1. SrAg2PbGe (C2): r2SCAN volume per atom 24.4 Å³ per atom
2. Cs1 F6 I1 (R-3m, rhombohedral): LDA volume per atom 17.9 Å³ per atom
3. Au1 Ga1 Sn1 (F-43m, cubic): LDA volume per atom 21.2 Å³ per atom
4. Ca1 N1 P1 (P21/m, monoclinic): r2SCAN volume per atom 16.7 Å³ per atom
5. Cs1 H6 Rb1 Si1 (F-43m, cubic): PBEsol volume per atom 15.3 Å³ per atom
6. ordered Ba1.5Sr1.5Zn (Immm, orthorhombic): r2SCAN+SOC volume per atom 45.3 Å³ per atom
7. CaMgTe2 (R-3m), -3.6% biaxial strain in the (0001) plane: MACE-MPA-0 (machine-learned potential) volume per atom 28.0 Å³ per atom
8. InTe (Fm-3m), -1.2% biaxial strain in the (111) plane: HSE06 volume per atom 29.8 Å³ per atom; vs expt.: unstrained InTe (Fm-3m): volume = 29.22 Å³/atom (diffraction)
9. Ge2 Ni1 Pt1 Ti2 (P-4m2, tetragonal): PBEsol volume per atom 16.0 Å³ per atom
10. Al1 La3 (Pm-3m, cubic): AM05 volume per atom 29.3 Å³ per atom
11. calcite-type ZnCO3, at 6 GPa: PET-MAD-S 1.6 (machine-learned potential) volume per atom 8.9 Å³ per atom; vs expt.: ZnCO3 (R-3c) at ambient pressure: volume = 9.39 Å³/atom (diffraction)
12. Cd2 Mg4 Se5 Te1 (P1, triclinic), under uniaxial strain of -1% in the [001] direction: MACE-MPA-0 (machine-learned potential) volume per atom 29.1 Å³ per atom
13. Pb2SiGe3 (Cm), at 4 GPa: PET-OMat-S (machine-learned potential) volume per atom 26.8 Å³ per atom
14. Pd5 Zr1 (Cmmm, orthorhombic): HSE06 volume per atom 15.7 Å³ per atom
15. Bi2Te2Se (Cm): PET-OMat-S+D3(BJ) (machine-learned potential) volume per atom 32.1 Å³ per atom
16. NaCl-type CdS: MACE-MPA-0 (machine-learned potential) volume per atom 20.9 Å³ per atom; vs expt.: CdS (F-43m): volume = 24.81 Å³/atom (diffraction)
17. Ir1 Li1 Se2 (R-3m, rhombohedral), +1.5% (11-20) biaxial strain: PBEsol volume per atom 18.6 Å³ per atom
18. BaAu2SiSe4 (I222): r2SCAN volume per atom 27.8 Å³ per atom
19. Cl2 K4 O1 (I4/mmm, tetragonal): SevenNet-l3i5 (machine-learned potential) volume per atom 30.4 Å³ per atom
20. ordered InSeBr0.5I0.5 (Cm, monoclinic): SCAN+rVV10 volume per atom 32.9 Å³ per atom
21. B2 Ga2 P3 Sb1 (R3m, rhombohedral): BLYP volume per atom 19.1 Å³ per atom
22. Ag2 Be1 O4 Pb1 (I-4, tetragonal): MACE-MPA-0 (machine-learned potential) volume per atom 14.1 Å³ per atom
23. SrBr2 (Pnma): PET-OMAD-S+D3(BJ) (machine-learned potential) volume per atom 31.8 Å³ per atom; vs expt.: volume = 37.65 Å³/atom (diffraction)
24. Au2 Ba1 Cu3 (P6/mmm, hexagonal): HSE06 volume per atom 19.6 Å³ per atom
25. Al1 Si1 Ti6 (P-6m2, hexagonal): PET-OMat-S (machine-learned potential) volume per atom 16.1 Å³ per atom
26. Ba3OSe2 (P-3m1): r2SCAN volume per atom 30.7 Å³ per atom
27. Co1 Fe1 Te2 (P-3m1, trigonal): PET-OMat-S (machine-learned potential) volume per atom 17.3 Å³ per atom
28. H3 Li1 O2 (C2/m, monoclinic): SevenNet-0+D3(BJ) (machine-learned potential) volume per atom 7.4 Å³ per atom; vs expt.: volume = 7.59 Å³/atom (diffraction)
29. ordered Sn0.375Si0.125Ge0.5 (Cm, monoclinic), at 1 GPa: LDA volume per atom 25.2 Å³ per atom
30. F (R-3m), at 6 GPa: PBEsol+D3 volume per atom 10.7 Å³ per atom
31. CsK2TlCl4 (P2/m), +2.4% biaxial strain in the (001) plane: r2SCAN+SOC volume per atom 35.0 Å³ per atom
32. Ge1 Re1 Rh1 Ru1 (F-43m, cubic): HSE06 volume per atom 14.1 Å³ per atom